First-principles data

## KSb (space group P21/c)
DFT (PBE) results
total magnetic moment per atom: 0.00 μB/atom

## MgNi4In (space group F-43m)
DFT (PBE) results
ρ: 7.61 g cm⁻³
energy above the convex hull of competing phases: 13 meV per atom
cohesive energy: 3.97 eV/atom
density of states at the Fermi level: 0.98 per eV per atom

## Na3Li4Cu2Cl11 (space group P-1), element: Cu
PBEsol+U+V results
mean linear-response U: 7.90 eV
average metal–ligand intersite Hubbard V from linear response: 0.25 eV
d-projected weight at the valence-band maximum (VBM) within PBEsol+U+V: 1 %

## NaCrSe (space group P4/nmm)
DFT (r2SCAN) results
maximum atomic magnetic moment μ_max: 3.74 Bohr magnetons
μ0M: 0.00 T
E(lowest non-FM order) − E(FM): -534 meV per magnetic atom

## Mn3CN (space group Cmcm)
DFT (r2SCAN) results
ρ: 6.03 g cm⁻³
cohesive energy: 4.67 eV/atom
density of states at the Fermi level: 0.355 per eV per atom

## TbCu3S3 (space group R-3)
hybrid DFT (HSE06) results
remark: 4f moments left out
total magnetic moment per atom: 0.00 μB/atom

## Ca2FeO3Cl (space group P4/nmm)
DFT (PBE) results
maximum atomic magnetic moment μ_max: 3.27 Bohr magnetons
μ0M: 0.00 T
E(lowest non-FM order) − E(FM): -259 meV per magnetic atom
measured: ordered moment = 3.89 μB (for Fe, 4 K, neutron powder diffraction)

## Ho5Ni3Be (space group C2/m), compare: elements
BEEF-vdW results
formation energy calculated with the BEEF-vdW functional: -0.329 eV/atom
σ(ΔEf) over the BEEF-vdW ensemble: 0.085 eV/atom